Crystal  Symmetry  Case  Method  Remark  Mean atomic volume [Å³/atom]  measured
Al2InSc3N6  P3m1  -  PET-OMAD-S (machine-learned potential)  -  10.4  -
LaLuSbTe  R3m  -  DFT-PBEsol  -  29.8  -
MoK2OF5  I4mm  -  DFT-PBEsol  doubtful: two programs disagree under PBEsol  16.8  -
IrRu3  Pmm2  -  r2SCAN+rVV10  -  13.5  -
CdAg2GeS4  I-4  -  hybrid DFT (HSE06)  -  23.3  -
InAgZr  F-43m  -  DFT-PBEsol  -  22.0  -
ThSi2-type YSi2  I41/amd  +1.5% biaxial strain in the (110) plane  DFT-PBEsol  -  19.1  unstrained YSi2 (P6/mmm): volume = 17.71 Å³/atom (diffraction)
Mg6SrBa2N6  P-31m  -  DFT (r2SCAN)  -  15.3  -
Al2InB2N5  Imm2  [001] axis strained uniaxially by +1.5%  MACE-MPA-0+D3(BJ) (machine-learned potential)  -  9.2  -
PbHgSe2  P3m1  -  SOGGA11  -  37.7  -
Ag3K3As2  R-3m  -  r2SCAN+D4  -  27.2  volume = 27.64 Å³/atom (diffraction)
D022 titanium trialuminide  -  -  DFT-PBEsol  -  15.6  -
chalcopyrite zinc silicon nitride  -  under an applied pressure of 2.5 GPa  DFT (LDA)  -  9.8  -
Nb3TiC4  Pm-3m  -  DFT (LDA)  -  10.6  -
Pt3Si  Pm-3m  -  OFR2  -  14.5  -
Ag3CuSi2Se6  P1  under an applied pressure of 1 GPa  hybrid DFT (HSE06)  -  23.5  -
Pt4Cu  I4/m  -  DFT-PBEsol  -  14.4  -
Rb2CsAt3  P-3m1  +0.5% isotropic strain within the (0001) plane  rSCAN  -  57.8  -
Pt2Zr2Sr  I4/mmm  -  DFT-PBEsol  -  23.2  -
Ir4In4AlB  C2/m  -  BEEF-vdW  -  17.4  -
CuNi2Hf  P4/mmm  -  DFT (r2SCAN)  -  13.3  -
ordered Sr0.5Ca0.5ScSbO  Pmm2  -  hybrid DFT (HSE06)  -  24.5  -
AlPd3Ca2  R-3m  -  DFT-PBEsol  -  18.4  -
Ni4CoFe  Pmm2  -  BEEF-vdW  -  11.2  -
MgAg2SnSe4  I-42m  -  MACE-MPA-0 (machine-learned potential)  -  28.4  -
Te3SeO8  C2  at 8 GPa  HSEsol  -  12.5  Te3SeO8 (P-1) at ambient pressure: volume = 14.64 Å³/atom (diffraction)
Ga4InAs2N2Sb  Cm  -  PET-OMAD-S (machine-learned potential)  -  19.3  -
VTa2N3  P63/mmc  -  BEEF-vdW  -  10.3  -
Zn2AgPd2Ca  P-3m1  -  r2SCAN+rVV10  -  17.9  -
Cu4AuHf  F-43m  under an applied pressure of 4 GPa  hybrid DFT (HSE06)  -  13.6  -
Mo3WN2  Pmm2  -  DFT (r2SCAN)  -  12.0  -
MgSiSe3  R-3  -  DFT (LDA)  -  20.8  -